We ran LDA (VWN) on a rock-salt InN(0 0 1) slab (11.6 Å thick) and found that its density of states within about 0.2 eV of the Fermi energy is 0.178 states/eV per atom. In the lab, bulk CdCl2 (R-3m) shows a band gap of 6.4 eV (single crystal, near-normal-incidence reflectance). We ran HSE06@PBE on an ultrathin sheet of CdCl2 in No. 166 (1-layer-thick film) and found that its calculated minimum direct energy gap is 5.263 eV. When the (11-20) surface of LaAgZnAs2 in P3m1 (6.4 Å film) is calculated with GGA-PBEsol, the VBM depth below vacuum is 3.99 eV. We ran HSE on a sheet of Sb2O2BrI in P4mm (2 layers) (remark: doubtful) and found that its electron affinity is 5.21 eV. We ran rev-vdW-DF2 on a sheet of SnTe in R-3m (3 layers) and found that its mean nearest-neighbour distance is 2.959 Å, its thickness t measured between outermost atomic centres is 22.05 Å and its average spacing between neighboring layers is 8.334 Å. When Cd2BaSb2 in No. 164 is calculated with GGA-PBE, the mean atomic volume is 33.2 Å³ per atom. We ran DFT-LDA on a neutral Se vacancy (site 1 of 4) in PtMo3Se8 in Pmm2 (24-atom cell, from the pure elements) (remark: doubtful: it includes the strain energy of another functional's geometry) and found that its formation energy E_f is 1.73 eV. When boron-site selenium (Se_B) in AlB2-type HfB2 in No. 191 (1/16 substitution) is calculated with LAK, the density of states within about 0.4 eV of the Fermi energy is 0.229 states/eV per atom. When an ordered Cd0.4Hg0.2Zn0.4S(11-20) slab in No. 160 (6.0 Å thick) is calculated with GGA-PBEsol, the electron affinity is 4.13 eV. We ran GGA-PBEsol on a Sn2Ag2Co(11-20) slab in No. 187 (8.8 Å thick) and found that its surface formation energy is 1.04 J/m2. When a ZnSiN2(11-20) slab in No. 156 (4.6 Å thick) is calculated with GGA-PBEsol, the VBM depth below vacuum is 5.66 eV. We ran PET-OMat-S (machine-learned potential) on a Sn2CuCoNb2(11-20) slab in No. 156 (4.3 Å thick) and found that its surface formation energy is 1.17 J/m2.